DFT results

RbNa2NiO2(1 0 0) (I4/mmm), 4.6 Å thick | PBEsol | magnetization M 0.17 μB/atom
Cs4CrTe4 (I-42m), (110) surface, 10.6 Å film | HSE06 | magnetization M 0.22 μB/atom
Co2Cu5(1 1 0) (I4/mmm), 8.8 Å thick | PBEsol | magnetization M 0.47 μB/atom
Ni2Cu(0 0 1) (I41/amd), 10.5 Å thick | HSE06 | magnetization M 0.60 μB/atom
SrLaVO4 (Cmcm) | HSEsol | magnetization M 0.29 μB/atom
EuAgSeF, (101) film, about 11 Å thick, with S for the outermost Se | HSE06 | magnetization M 1.75 μB/atom
FeCoNi (Pnma), (001) surface, 3.7 Å film | HISS | magnetization M 2.02 μB/atom
MnPt3Cu (Cmcm), (001) surface, 5.8 Å film | HSE06 (remark: not the ground state) | magnetization M 1.07 μB/atom
trivanadium tetrasulfide (V3S4) (C2/m), (1 1 0)-oriented surface, 6.1 Å thick | PBEsol (remark: not the ground state) | magnetization M 0.25 μB/atom
CeGa2 (P6/mmm) | BLYP+SOC | magnetization M 0.21 μB/atom; vs observed: saturation moment per atom = 0.4667 μB
CrTiSiN (R3m), (11-20) surface, 5.8 Å film | HSE06 | magnetization M 0.77 μB/atom
Fe2CoSn3 (Cmmm) | HSE06 | magnetization M 1.26 μB/atom
Ti2Fe3Pt4 (C2/m), (001) surface, 15.3 Å film | BEEF-vdW (remark: doubtful) | magnetization M 0.86 μB/atom
MgMnGe(1 0 0) (P4/nmm), 9.6 Å thick | PBEsol | magnetization M 0.76 μB/atom
Fe2NiAs (I4/mmm) | r2SCAN+SOC | magnetization M 1.49 μB/atom
BaCoO2 (P3121) | PBEsol+U+SOC | magnetization M 0.75 μB/atom
Mg4CuO5 (I4/mmm), (110) surface, 4.2 Å film | PBEsol | magnetization M 0.02 μB/atom
Cr5Ir (P4/mmm) | SOGGA | magnetization M 0.10 μB/atom
Ca2MnTaO6 (P21/m) | LDA | magnetization M 0.40 μB/atom
Ag2Cr2SiS6(0 1 0) (C2/m), 5.1 Å thick | r2SCAN (remark: not the ground state) | magnetization M 0.55 μB/atom
Ir2Co5(11-20) (R-3m), 5.2 Å thick | PBEsol | magnetization M 1.36 μB/atom
MnFe2CoNi2 (P4mm) | r2SCAN | magnetization M 1.92 μB/atom
Co4Ni (Immm), (010) surface, 3.5 Å film | TM | magnetization M 1.62 μB/atom
UCoGe (Pnma), (010) surface, 8.7 Å film | PBEsol | magnetization M 0.38 μB/atom